LDA run on monoclinic AlGa₃As₄ (010) surface [Cm, No. 8], 7.9-Å-thick slab finished: calculated energy band gap = 1.39 eV; vs experimental value: Ga0.75Al0.25As (alloy, F-43m): band gap 1.81 eV (film, 300 K, direct, reflectivity)
PBE0@PBE run on α-quartz SiO₂ [P3₁21, No. 152], N_O defect, 1 of 18 replaced finished: calculated widest DOS gap near the Fermi level EF = 3.666 eV, calculated energy gap between occupied and unoccupied states = 3.650 eV, total spin moment ms of the cell = 1 μ_B, highest spin magnetic moment among all atomic sites = 0.284 μ_B; vs experimental value: undoped SiO2 (quartz, P3121): band gap 9.0 eV (approximate)
HSE03 run on cuprite Cu₂O (111) surface, 9.8-Å-thick slab finished: VBM depth below vacuum = 5.56 eV; vs experimental value: ionisation energy 5.54 eV (cuprite, simple cubic, (111) face, 300 K, photoemission with 6 eV laser light)
LDA run on ZrGa2-type TiAl₂ (100) surface, 9.8-Å-thick slab (remark: doubtful: it includes the strain energy of another functional's geometry) finished: surface energy γ = 2.00 J/m²
EAM (force field) run on orthorhombic Ni₃Fe (100) surface [Pmmn, No. 59], 6.0-Å-thick slab finished: surface energy γ = 1.57 J/m²
vdW-DF2 run on Sn₃SSe₅, Bi_Se defect (site 4 of 5) in a sheet, 1 of 15 replaced (remark: doubtful: the moment doesn't fit the electron count, so bands are partly filled on this k-mesh) finished: total spin moment ms of the cell = 0.777 μ_B, highest spin magnetic moment among all atomic sites = 0.216 μ_B
rev-vdW-DF2 run on orthorhombic SnGeS₂ [Pmc2₁, No. 26] finished: length of lattice vector a = 3.842 Å, unit cell dimension b = 4.333 Å, c-axis lattice parameter = 10.92 Å, theoretical density = 4.668 g/cm3, mean distance to the closest neighbouring atom = 2.498 Å, mean layer spacing = 5.459 Å
r²SCAN run on tetragonal RbMg₂AsSe [I4̄m2, No. 119], V_As× defect, -1% biaxial epitaxial strain on (001) (ordered-phase indexing), 25-atom simulation cell, elemental phases as reference (remark: doubtful: it includes the strain energy of another functional's geometry) finished: formation enthalpy = 3.26 eV